First-principles data

Compound	Space group	System	Theory	Remark	Result	measured
Ga2SnTe	I-42d	(110) face, 10.9-Å-thick slab	DFT (PBEsol)	-	computed minimum direct energy gap 0.504 eV	-
InAl2N3	Cc	(010) surface, 14.6 Å film	HSE06 hybrid DFT	-	computed minimum direct energy gap 2.768 eV	-
HgGeSe	P3m1	(11-20) face, 7.9-Å-thick slab	r2SCAN meta-GGA	-	computed minimum direct energy gap 0.953 eV	-
W3Mo2S5Se5	Cm	free-standing 2D crystal, layer number N = 1	r2SCAN+D3(BJ)-ATM	-	computed minimum direct energy gap 1.712 eV	-
LaAs2	P21/c	(001) surface, 5.1 Å film	HSE06 hybrid DFT	-	computed minimum direct energy gap 0.521 eV	-
Ge	P43212	(100) surface, 5.9 Å film, hydrogen-capped	optB88-vdW	-	computed minimum direct energy gap 1.431 eV	-
SrMg2I6	C2/m	-	mTASK	-	computed minimum direct energy gap 5.915 eV	-
In2GaAs2Sb	I-4m2	(100) surface, 4.3 Å film	GW (G0W0 from r2SCAN)	-	computed minimum direct energy gap 2.013 eV	-
Sn2Ge3C	Imm2	(100) face, 9.7-Å-thick slab	HISS	-	computed minimum direct energy gap 0.630 eV	-
KAuS3	C2/c	-	OFR2	-	computed minimum direct energy gap 2.147 eV	-
MgHg2Zn2Te5	R3m	(11-20) face, 6.7-Å-thick slab	r2SCAN meta-GGA	-	computed minimum direct energy gap 1.658 eV	-
AcBr2I	Cmcm	(100) face, 9.6-Å-thick slab	TASK	-	computed minimum direct energy gap 4.571 eV	-
BeP2	C2/c	(001) face, 7.5-Å-thick slab	WC	-	computed minimum direct energy gap 0.706 eV	-
chalcopyrite CdSiSb2	-	-	HISS	-	computed minimum direct energy gap 1.220 eV	-
Cd4ZnS5	Imm2	(010) surface, 10.2 Å film	r2SCAN meta-GGA	-	computed minimum direct energy gap 2.081 eV	-
SrAu2SnS4	I222	-	r2SCAN meta-GGA	-	computed minimum direct energy gap 1.768 eV	-
ScBiS3	P21/m	(100) face, 18.3-Å-thick slab	HSE06 hybrid DFT	-	computed minimum direct energy gap 1.652 eV	-
Cs2PbCl2At2	I4/mmm	(100) face, 5.7-Å-thick slab	HSE06 hybrid DFT	-	computed minimum direct energy gap 3.683 eV	-
FeOCl-type ZrNCl	-	free-standing 2D crystal, layer number N = 1	HSE06+D3(BJ)	-	computed minimum direct energy gap 2.940 eV; harmonic average of the effective mass of holes over crystal directions 0.464 m_0	bulk ZrNCl (R-3m): smallest direct gap 3.4 eV (at an unstated temperature, by optical absorption)
AgCuS	Pnma	-	HSE06 hybrid DFT	doubtful	computed minimum direct energy gap 1.201 eV	AgCuS (room-temperature orthorhombic (beta), Cmc21): band gap 1.25 eV (powder, 300 K, diffuse reflectance)
rutile GeO2	P42/mnm	(100) surface, 11.1 Å film	HSE06@PBE	-	computed minimum direct energy gap 3.911 eV	bulk GeO2 (rutile, P42/mnm): band gap 4.68 eV (10 K, optical absorption)
NaBaAgSnSe4	I-4	(100) face, 7.4-Å-thick slab	N12-SX	-	computed minimum direct energy gap 2.574 eV	-
wurtzite CdO	-	(10-10) face, 12.6-Å-thick slab	HISS	-	computed minimum direct energy gap 1.942 eV	bulk CdO (phase not stated): smallest direct gap 2.28 eV (100 K, thermoreflectance)
wolframite-type MgMoO4	P2/c	(110) face, 10.9-Å-thick slab	HISS	-	computed minimum direct energy gap 4.974 eV	MgMoO4 (C2/m): optical gap 4.97 eV (the energy at which the edge's Urbach tails converge, from 100 to 500 K, by optical absorption, on a single crystal)
NaPSe3	P-1	-	PBEsol+D3(BJ)	-	computed minimum direct energy gap 1.495 eV	-
MgZn3Se3Te	P3m1	(11-20) face, 6.2-Å-thick slab	HSE06 hybrid DFT	-	computed minimum direct energy gap 3.023 eV	-
SnGe2	C2/m	(100) face, 9.0-Å-thick slab passivated with hydrogen	HSE06 hybrid DFT	-	computed minimum direct energy gap 1.523 eV	-
SnO2	Fd-3m	(001) face, 6.7-Å-thick slab	HSE06@PBE	-	computed minimum direct energy gap 2.693 eV	bulk SnO2 (rutile, P42/mnm): band gap 3.5 eV
Cu2CrS4	P-42m	sheet, 3 layers	HISS	-	computed minimum direct energy gap 1.641 eV	-
HgTl4S2	P-1	(100) face, 11.6-Å-thick slab	HSE06 hybrid DFT	-	computed minimum direct energy gap 1.845 eV	-
Ga2AsSb	Pmn21	(010) face, 16.7-Å-thick slab	r2SCAN meta-GGA	-	computed minimum direct energy gap 0.734 eV	bulk GaAs0.5Sb0.5 (alloy, F-43m): band gap 0.81 eV
LiAuS2	C2/m	-	LDA (VWN)	doubtful: the gap is so narrow that the bands may be crossed or inverted	computed minimum direct energy gap 0.798 eV	-